First-principles data

Crystal; Symmetry; Case; Method; Remark; Calculated electronic band gap [eV]; expt.
ordered Mg0.75Zn0.25Se0.25Te0.75; Cm; ε_biax = -0.75% in the (100) plane; r²SCAN; -; 2.20; -
D019 WIr3; P63/mmc; -; HSE06; -; 0.00; -
BaLaNi2Bi2; P-3m1; -; HSE06; -; 0.00; -
ordered GaP0.4As0.4Sb0.2; I-4m2; -; HSE06; -; 1.31; -
CSi5; Cmc2_1; -; r²SCAN; -; 0.00; -
HfTa3Cr8; P-4m2; -; HSE06; -; 0.00; -
AgAl3; C2/c; -; AM05; -; 0.00; -
tetragonal PTO; -; under uniaxial strain of +1% in the [100] direction; evGW0@r²SCAN; -; 3.98; -
MnPt2; Immm; -; HSE12s; not the ground state; 0.00; -
SnZnO2; P6_3mc; -; rVV10; -; 0.64; -
LaInS3; Pnma; -; LDA; -; 1.52; -
Cu2SiS2Te; Imm2; -; LDA; -; 0.59; -
ordered Ge0.5Si2.5N4; F-43m; under uniaxial strain of -0.8% in the [111] direction; HSE06; -; 4.81; -
ordered AlP0.4Sb0.2As0.4; C2; -; GW (G0W0 from r²SCAN); -; 2.13; -
GaPOS3; P1; -; r²SCAN+D3(BJ); -; 3.36; -
calcium peroxide; Cmcm; cell parameters taken from SrO2; PBEsol; -; 2.24; -
Ba2SrMgS4; P2/m; -; DD-r²SCANH; -; 3.69; -
Zr2N2Se; P-3m1; -; LAK; -; 0.85; -
Co3IrSb4Te4; R3; -; vdW-DF3-opt1; -; 0.28; -
MgZn2O3; P3m1; -; rSCAN; -; 1.79; MgZn2O3 (alloy, P63mc): band gap 3.99 eV (film, optical transmission)
Ga2Al2TeSe5; Cm; -; DD-r²SCANH; -; 2.17; -
germanium carbide; R-3m; ε_biax = +3% in the (10-10) plane; PBEsol; -; 0.18; -
Co5Ge; Amm2; -; HSE06; -; 0.00; -
antifluorite lithium telluride; -; ε_biax = -0.5% in the (001) plane; LC-ωPBE; -; 7.29; -
wurtsalt ZnZrN2; -; ε_biax = +3% in the (0001) plane; TASK; -; 2.93; -
NiPtF6; R-3; ε_biax = -1.5% in the (10-10) plane; PBEsol+SOC; -; 0.92; -
Ta6Cr2MoCo3; Immm; -; r²SCAN; -; 0.00; -
SiSSe; C2/m; ε_biax = -1.5% in the (001) plane; HSE06+D3; -; 3.39; -
AlPO4; P2/c; -; HSE06; -; 7.45; AlPO4 (phase not stated): optical gap 8.1 eV
Sr2BN2H; R-3m; cell parameters taken from Ba2BN2H; M06-SX; -; 3.48; -
Hf2CO; I41/amd; -; LAK; -; 0.00; -
chalcopyrite lithium indium selenide; I-42d; -; RS-DDH; -; 2.86; LiInSe2 (Pna21): band gap 2.83 eV (298 K)